La12Cu5AlSi3Se9S19 (P1) | rev-vdW-DF2 | average volume per atom: 23 Å³ per atom
rhombohedral MgNiFeRuO₆ (R3) | HSE06 hybrid DFT | average volume per atom: 10 Å³ per atom
tetragonal BaSi₂ (P4₂/nmc) | LAK | average volume per atom: 38 Å³ per atom; vs observed: BaSi2 (P-3m1): volume = 25.20 Å³/atom (diffraction)
tetragonal Ca₂InSn₂ (P4/mnc) | r2SCAN meta-GGA | average volume per atom: 29 Å³ per atom
orthorhombic MnS₂ (Pnnm) | r2SCAN+rVV10 | average volume per atom: 17 Å³ per atom; vs observed: MnS2 (Pa-3): volume = 18.76 Å³/atom (diffraction)
CrB4 (Pnnm) | r2SCAN meta-GGA | average volume per atom: 7 Å³ per atom; vs observed: CrB4 (Immm): volume = 7.48 Å³/atom (293 K, diffraction)
monoclinic La₂VO₅ (P2₁/m) | r2SCAN+U | average volume per atom: 15 Å³ per atom
tetragonal Ba₃Ta₄O₁₂ (P4/mmm) | r2SCAN meta-GGA | average volume per atom: 14 Å³ per atom
Ni3GaP3 (Cm) | r2SCAN+rVV10 | average volume per atom: 13 Å³ per atom
orthorhombic Al₂Ge (Pmma) | r2SCAN meta-GGA | average volume per atom: 18 Å³ per atom
HgGeSb2 (I-42d) | r2SCAN meta-GGA | average volume per atom: 32 Å³ per atom
orthorhombic Bi₂NbO₅ (Immm) | r2SCAN+rVV10 | average volume per atom: 14 Å³ per atom